Simulation summary

ordered Mg₀.₁₂₅Zn₀.₈₇₅S (space group I-42m) by DFT (PBEsol) => electron effective mass m* 0.18 m_e
moganite (SiO₂), sheared by +1.5% between the [010] and [001] axes by DFT (PBEsol) => electron effective mass m* 0.50 m_e [measured: SiO2 (amorphous): electron mass 0.5 m_e (film, tunnelling effective mass, thermally grown thin oxide, Fowler-Nordheim tunnelling)]
C₁₂H₃₂N₂S₉ (space group C2) by rVV10 => mass density 1.293 g cm⁻³, average nearest-neighbor distance ⟨dNN⟩ 1.207 Å, a-axis length 12.50 Å, cell parameter along the b axis 8.178 Å, lattice constant c 12.62 Å, angle between the a and c axes of the conventional cell 101.1 deg
Ni₃Pd (space group I4/mmm) by HSE12s (remark: doubtful: the run may have ended in a false, metastable or unconverged electronic or spin state) => total magnetic moment per atom 0.85 μB/atom [measured: Ni0.75Pd0.25 (alloy, Fm-3m): saturation moment per atom 0.59 μB]